[vdW-DF-cx] ordered In1.5Al0.5O3 (R3, #146): mean electron mass = 0.20 electron masses
[PBE+D3(BJ)] Ga2SeS (P-3m1), neutral Ga-on-Se antisite (site 1 of 2), 48-atom cell, from the pure elements (remark: doubtful): defect formation energy = 3.13 eV
[r²SCAN+D3(BJ)] CuO (P42/mmc), N substituting for O, 25% N: density of states within about 0.4 eV of the Fermi level = 0.441 states/eV per atom
[optB88-vdW] HfO4Sn (P2_1/m, #11), neutral point defect V_O (next to 1 Hf and 3 Sn), 24-atom simulation cell, with respect to the elemental phases (remark: doubtful: it includes the strain energy of another functional's geometry): defect formation energy = 4.05 eV
[DFT-PBEsol] InGaN2 (P3m1): calculated gap between filled and empty levels = 0.090 eV
[DFT (r2SCAN)] (0001) α-quartz germanium dioxide surface, film thickness 5.7 Å: electron affinity = 5.79 eV
[DFT-PBE] Mg2CdZn2CuO6 (Cm) (remark: doubtful): density of states within about 0.4 eV of the Fermi level = 0.245 states/eV per atom, spin polarisation near the Fermi level = -67.86 %
[DFT (r2SCAN)] rock-salt ZnO (Fm-3m): highest zone-centre vibration of the computed cell = 474.7 cm⁻¹
[r²SCAN+rVV10] BaBiGaO2Sr5 (P4/mmm, #123): density of states within about 0.4 eV of the Fermi level = 0.185 states/eV per atom
[DFT-PBE] (010) MnNiP surface (Pnma, #62), film thickness 5.2 Å: work function = 4.61 eV
[PET-OMat-S+D3(BJ) (machine-learned potential)] AlGaIn2N4 (P3m1, #156), neutral point defect Al_Ga, 32-atom simulation cell, with respect to the elemental phases: defect formation energy = -1.70 eV
[BLYP] (110) CoCu3 surface (Pmmm, #47), film thickness 6.1 Å: density of states within about 0.2 eV of the Fermi level = 0.820 states/eV per atom, spin polarisation near the Fermi level = -57.76 %, largest spin moment on one atom = 1.527 μB
[DFT-PBEsol] ordered Hf0.75Zr0.25N (Pmmm, #47), neutral point defect C_i, 32-atom simulation cell, with respect to the elemental phases: defect formation energy = 4.42 eV
[DFT-PBE] MgO (I4/mmm), neutral Li interstitial, under -1.2% of biaxial strain in the (001) plane, 32-atom cell (remark: doubtful): net spin moment of the cell = 0.282 μB, largest spin moment on one atom = 0.005 μB
[PBE+D3] monoclinic InSe (C2/m), sheet, 4 layers: ionization potential = 5.46 eV
[DFT (LDA)] Heusler Co2FeGe (Fm-3m), (110) surface, 6.0 Å film (remark: doubtful: it includes the strain energy of another functional's geometry): surface energy = 2.24 J/m²
[DFT (r2SCAN)] (11-20) hexagonal iron telluride surface, film thickness 8.0 Å (remark: doubtful): work function = 4.57 eV [expt.: FeTe (P4/nmm): work function 4.43 eV (film, 10 layers, (001) face, UPS)]
[DFT-PBEsol] (100) Co2InSb surface (C2/m, #12), film thickness 6.0 Å: density of states within about 0.2 eV of the Fermi level = 1.097 states/eV per atom
[DFT-PBEsol] SiGe (R-3m), (11-20) surface, 5.9 Å film, hydrogen-capped: surface energy relative to the bulk and H2 molecules = 0.251 J/m²
[HSE06@PBE] ordered In0.5Ga0.5S (Pmn2_1, #31): calculated smallest direct gap = 2.517 eV
[HSE06+D3(BJ)] (010) In3PSb2 surface (Imm2, #44), film thickness 6.7 Å: calculated band gap = 0.89 eV
[HSE06@PBE] (11-20) ordered Cd0.5Zn0.5Se surface (P3m1, #156), film thickness 6.3 Å: ionization potential = 6.49 eV
[LAK] orthorhombic silicon phosphide (Cmc2_1, #36) (remark: doubtful: it includes the strain energy of another functional's geometry): energy of formation = -0.16 eV per atom [expt.: formation enthalpy -61.9 kJ/mol (298 K)]
[PBE+D3(BJ)] CuC2N2S2 (P-1), neutral S vacancy, 28-atom cell, from the pure elements: defect formation energy = 1.55 eV